At the HSE06+D3(BJ) level, triclinic C₁₀H₆N₂O₄ (P-1) (at p = 4.5 GPa) (remark: doubtful: the cell isn't fully relaxed) shows a computed band gap of 2.66 eV. According to HSE06+D3(BJ), tetragonal RuBi₄Br₂ (I4/m) (+2% (110) biaxial strain) (remark: doubtful: the cells may differ in a second way, such as a distortion that only some of them made, so their differences needn't come from the stated change) has a computed band gap of 1.12 eV. According to B1WC, orthorhombic P₄N₆O (Pnnm) has a computed band gap of 5.90 eV. According to HSEsol, orthorhombic magnesium indium oxide (Cmce) (same cell size and shape as MgLa₂O₄) has a computed band gap of 1.48 eV. At the rev-vdW-DF2 level, alpha-carbon monoxide (uniaxial strain ∥ [001]: -2.4%) shows a computed band gap of 5.77 eV. At the HSE level, monoclinic FeCo₃Pt (P2₁/m) (+0.75% (001) biaxial strain) shows a computed band gap of 0.00 eV. According to GW (G0W0 from r2SCAN), TlVF8 (Amm2) (-1% uniaxial strain along [001]) has a computed band gap of 4.07 eV. According to r2SCAN50, monoclinic ordered Cd₀.₅Mg₀.₃₇₅Zn₀.₁₂₅S₀.₂₅Te₀.₇₅ (Cm) ([010]–[100] shear strain: +4.5%) has a computed band gap of 3.94 eV. According to HSE, In7PAs4Sb2 (R3m) (+1.5% biaxial strain in the (10-10) plane) has a computed band gap of 0.00 eV. At the r2SCAN+rVV10 level, WSi2 (Pnma) shows a computed band gap of 0.00 eV. As measured, WSi2 (hexagonal, P6222) has a band gap of 0.4 eV (film, resistivity vs temperature). At the PBEsol+SOC level, NpIr2 (R-3m) shows a computed band gap of 0.00 eV. When NpIr2 (Fd-3m) is measured, the band gap is 0 eV (a metal, no gap). At the LDA level, NbSi7C8 (P3m1) shows a computed band gap of 0.00 eV. At the GGA-PBEsol level, tetragonal FeNi₉Cu₂ (P4/mmm) (uniaxial strain ∥ [001]: -2.4%) shows a computed band gap of 0.00 eV. According to r²SCAN, orthorhombic Pd₂B (Pnnm) (+0.75% (001) biaxial strain) has a computed band gap of 0.00 eV. At the GGA-PBEsol level, tetragonal Cs₂TlCl₅ (I4mm) (uniaxial strain ∥ [110]: -0.75%) shows a computed band gap of 2.19 eV. At the HSEsol level, kesterite-type CZTSe shows a computed band gap of 0.71 eV. In experiments on it, the band gap is 1.0 eV (direct). According to HSE06+D3(BJ), NbW3S5Te3 (P3m1) (-1.5% biaxial strain in the (0001) plane) has a computed band gap of 0.00 eV. At the HSE level, orthorhombic Zn₃STe₂ (C222) ((001) in-plane biaxial strain of -2.25%, no out-of-plane cell relaxation) shows a computed band gap of 1.30 eV. At the HSE06+D3(BJ) level, orthorhombic C₆H₂Br₂N₂O (P2₁2₁2₁) shows a computed band gap of 2.77 eV. According to HLE17, TiGeO4 (C2/m) (C2/m order with 75% unlike pairs) has a computed band gap of 2.83 eV. At the HISS+SOC level, orthorhombic NaIn₂I₃ (Immm) shows a computed band gap of 2.26 eV. At the PBE0 level, triclinic C₄H₆N₂O₄ (P-1) (at p = 2 GPa) shows a computed band gap of 5.33 eV. At the PBEsol+SOC level, tetragonal NpSi₃ (P4/mmm) (+0.8% (001) biaxial strain) shows a computed band gap of 0.00 eV. According to HSE, monoclinic CePd₂Al₃In₅ (Cm) has a computed band gap of 0.00 eV.